Calculated properties

When the (2 1 1) face of PdPb$_2$ intermetallic (#140) is calculated with r2SCAN+rVV10, the surface energy is 0.70 J/m2.
When the barium cadmium arsenide Ba$_2$CdAs$_2$ (#59) is calculated with HSE, the calculated band gap is 0.99 eV.
We ran r2SCAN+rVV10 on calcium fluoroberyllate (#88) and found that its energy of formation is -3.94 eV/atom.
We ran r²SCAN on the barium iron oxide BaFeO$_3$ (#160) and found that its net moment is 0.30 μB/atom. In experiments on BaFeO3 (cubic perovskite, Pm-3m), the saturation moment per atom is 0.7 μB (powder, in a saturating field, magnetisation).
We ran PET-MAD corrected by r2SCAN, by classical dynamics on rock-salt sodium hydride (element: H, temperature: 600, vacancies: 2) and found that its activation energy of H's diffusion with 2% of its sites empty, in dynamics under a potential corrected by DFT is 0.65 eV.
When HfCoGa$_5$ intermetallic (#129) is calculated with r²SCAN, the energy of formation is -0.10 eV/atom.
When the 3-fold coordinated fluorine defect in ZrO$_2$ for Δμ(O) = −1.6 eV is calculated with VASP (PBEsol, Makov-Payne) (remark: Fermi level 2 eV below the conduction edge), the formation energy is -0.511 eV.
We ran VASP (PBE) on a 0.95-µm-thick GeSi layer doped at 1 × 10¹⁵ cm⁻³ and found that its breakdown voltage is 21.7 V, its electrons' drift velocity at breakdown is 0.843 10⁷ cm/s and its field at which holes ionise 10⁴ times per cm is 0.227 MV/cm.